First-principles data

Compound  Space group  experiment  Theory  Result
orthorhombic BaB$_2$Se$_6$  Cmce  -  hybrid DFT (HSE06)  computed direct band gap 2.71 eV; computed E$_g$^SOC 2.70 eV
orthorhombic Ba$_2$HgS$_3$  Pnma  -  hybrid DFT (HSE06)  computed direct band gap 2.37 eV
orthorhombic tin(IV) sulfide (SnS$_2$)  Fdd2  SnS2 (P-3m1): smallest direct gap = 2.88 eV (optical measurement); SnS2 (berndtite, P-3m1): density = 4.5 g/cm³ (synthetic); SnS2 (phase not stated): band gap = 2.18 eV (bulk)  HSE06+D3  computed direct band gap 3.25 eV; computed E$_g$^SOC 3.24 eV; ρ 3.48 g/cm^3; formation energy with respect to competing phases 141 meV/atom
monoclinic Cu$_2$Ga$_2$Te$_3$Se  C2  -  hybrid DFT (HSE06)  computed direct band gap 1.34 eV
monoclinic LiLa$_2$TaO$_6$  P2$_1$/c  -  hybrid DFT (HSE06)  computed direct band gap 5.67 eV; computed E$_g$^SOC 5.63 eV; ρ 7.19 g/cm^3; formation energy with respect to competing phases 9 meV/atom
monoclinic dilead trioxide (Pb$_2$O$_3$)  P2$_1$/c  -  DFT-PBEsol  computed direct band gap 1.18 eV
triclinic barium pyroarsenate (Ba$_2$As$_2$O$_7$)  P$\bar{1}$  -  hybrid DFT (HSE06)  computed direct band gap 5.61 eV; computed E$_g$^SOC 5.59 eV
triclinic S12A7 (Sr$_{12}$Al$_{14}$O$_{33}$)  P1  -  PBE0  computed direct band gap 4.82 eV; computed E$_g$^SOC 4.82 eV; ρ 3.46 g/cm^3; formation energy with respect to competing phases 5 meV/atom
rhombohedral BaAlBO$_4$  R3  -  hybrid DFT (HSE06)  computed direct band gap 6.10 eV
monoclinic Li$_4$FeSi$_2$O$_7$  Cc  -  r2SCAN+U  computed direct band gap 3.15 eV
rhombohedral Zn$_2$InSbO$_6$  R3  -  hybrid DFT (HSE06)  computed direct band gap 3.15 eV; computed E$_g$^SOC 3.14 eV; ρ 6.80 g/cm^3; formation energy with respect to competing phases 23 meV/atom
stannite Cu2ZnSiTe4  I-42m  band gap = 1.47 eV (stannite, 300 K, direct), density = 5.77 g/cm³ (stannite, 300 K, X-ray)  r2SCANh  computed direct band gap 1.15 eV; computed E$_g$^SOC 0.87 eV; ρ 5.72 g/cm^3; formation energy with respect to competing phases -1 meV/atom